Simulation summary

Compound  Space group  Theory  Remark  V/N [Å³ per atom]  observed
AlNdO₃  R3̄c, rhombohedral  PBE+D3  -  10.7  volume = 10.69 Å³/atom (diffraction)
tetragonal O₄SrW  -  r2SCAN  -  14.7  -
ClH₄N  P4̄3m, cubic  vdW-DF2  -  10.0  -
BaGa₂O₈Si₂  C2/c, monoclinic  BLYP  -  15.6  volume = 14.71 Å³/atom (diffraction)
Pd₂SnZr  Fm3̄m, cubic  LAK  -  18.9  -
O₁₈Pb₂Se₅V₃  Pnma, orthorhombic  BLYP  it relaxed far from the starting structure  16.7  volume = 14.74 Å³/atom (293 K, diffraction)
Pd2ZrGa  Fm-3m  HSE06  -  16.5  -
spinel MnFe2O4  Fd-3m  vdW-DF2  -  11.3  volume = 10.96 Å³/atom (diffraction)
OTl₂  R3̄m, rhombohedral  PBE  -  25.2  volume = 22.51 Å³/atom (diffraction)
sulvanite Cu3VS4  P-43m  optB88-vdW  -  19.7  volume = 19.59 Å³/atom (diffraction)
trigonal Bi₂Mg₃  -  r²SCAN+D4  -  27.6  -
In₃La  Pm3̄m, cubic  LDA  -  25.2  -